First-principles data

- BaLuP<sub>2</sub>O<sub>8</sub> in P-3m1, No. 164: r²SCAN+SOC cell volume per atom 16 Å3/atom
- SrBa2PbTe4 in P2/m: WC cell volume per atom 38 Å3/atom
- U<sub>2</sub>Cu<sub>4</sub>As<sub>5</sub> in I4/mmm, No. 139: r²SCAN cell volume per atom 18 Å3/atom
- CrFe<sub>5</sub>Al<sub>4</sub> in P4/mmm, No. 123: MACE-MPA-0 (machine-learned potential) cell volume per atom 12 Å3/atom
- In<sub>4</sub>Al<sub>2</sub>P<sub>5</sub>As in P3m1, No. 156: PBEsol cell volume per atom 24 Å3/atom
- FeMnPtPd2Ni3 in Pm, at 4.5 GPa: PET-OMat-S (machine-learned potential) cell volume per atom 13 Å3/atom
- Mg<sub>2</sub>SiS<sub>4</sub> in P-3m1, No. 164, ε_[11-20] = -1%, uniaxial: PET-OMat-S+D3(BJ) (machine-learned potential) cell volume per atom 19 Å3/atom
- TaMoS<sub>4</sub> in P-6m2, No. 187: rev-vdW-DF2 cell volume per atom 19 Å3/atom
- W2TiS6 in P-6m2: rVV10 cell volume per atom 19 Å3/atom
- cubic TiS<sub>2</sub> in Fd-3m, No. 227, ε_[001] = -2.4%, uniaxial: r²SCAN cell volume per atom 19 Å3/atom; vs measured: unstrained TiS2 (C2/m): volume = 39.12 Å³/atom (diffraction)
- Heusler FeCo<sub>2</sub>Ge in Fm-3m, No. 225, (001) in-plane biaxial strain of +2%: mBEEF cell volume per atom 12 Å3/atom
- K<sub>2</sub>PbSnGeS<sub>4</sub> in Cm, No. 8: PBEsol cell volume per atom 26 Å3/atom
- FeRh<sub>3</sub> in P6<sub>3</sub>/mmc, No. 194: MACE-MPA-0 (machine-learned potential) (remark: not the ground state) cell volume per atom 14 Å3/atom
- NiPtPd<sub>4</sub>Au<sub>2</sub> in I4/mmm, No. 139: PET-OMat-S (machine-learned potential) cell volume per atom 15 Å3/atom
- OsPt<sub>4</sub>Ni<sub>3</sub> in I4/mmm, No. 139: BEEF-vdW (remark: doubtful) cell volume per atom 14 Å3/atom
- ordered Zr<sub>0.5</sub>Ti<sub>0.5</sub>Si in Pmm2, No. 25: r²SCAN cell volume per atom 16 Å3/atom
- Ca<sub>2</sub>TiO<sub>4</sub> in I4/mmm, No. 139: r²SCAN cell volume per atom 12 Å3/atom
- CO2 in P42/mnm, started as P41212: rVV10 (remark: doubtful: two programs disagree under rVV10) cell volume per atom 14 Å3/atom; vs measured: CO2 (Pa-3): volume = 14.82 Å³/atom (150 K, diffraction)
- ZrSnS2Te2 in P-3m1: LDA cell volume per atom 24 Å3/atom
- NiAgIn2 in P21/m: HSE06 cell volume per atom 18 Å3/atom
- WMo3S2Se6 in P3m1: r²SCAN+rVV10 cell volume per atom 20 Å3/atom
- RbAuF<sub>6</sub> in R-3, No. 148, (0001) in-plane biaxial strain of +0.5%: vdW-DF-C09 cell volume per atom 15 Å3/atom
- CsRbNbCl<sub>4</sub>Br<sub>2</sub> in I-4m2, No. 119, ε_[001] = +3%, uniaxial: r²SCAN cell volume per atom 32 Å3/atom
- AgCu2Sn4 in C2/m: HSE06 cell volume per atom 21 Å3/atom
- SrAg<sub>3</sub>Al<sub>2</sub> in P6/mmm, No. 191, ε_[0001] = +1.5%, uniaxial: r²SCAN+rVV10 cell volume per atom 20 Å3/atom
- Hf3Nb3Pt2 in Pmm2: PET-OMAD-S (machine-learned potential) cell volume per atom 18 Å3/atom
- MoO<sub>3</sub> in P6<sub>3</sub>, No. 173: PBEsol cell volume per atom 12 Å3/atom; vs measured: MoO3 (Pnma): volume = 12.69 Å³/atom (diffraction)
- FeAl12 in Im-3: SevenNet-l3i5 (machine-learned potential) cell volume per atom 16 Å3/atom
- ordered Ta<sub>0.5</sub>Nb<sub>0.5</sub>W<sub>0.5</sub>Mo<sub>0.5</sub> in F-43m, No. 216: HSE06 cell volume per atom 17 Å3/atom
- Gd<sub>2</sub>Li<sub>2</sub>In in P4/mbm, No. 127: HSE06 cell volume per atom 24 Å3/atom
- Sn<sub>3</sub>Mg<sub>2</sub>Se<sub>2</sub>Te<sub>3</sub> in Immm, No. 71, (001) in-plane biaxial strain of +1.5%: PBEsol cell volume per atom 28 Å3/atom
- Y<sub>2</sub>C<sub>3</sub> in I-43d, No. 220, at 16 GPa: r²SCAN cell volume per atom 13 Å3/atom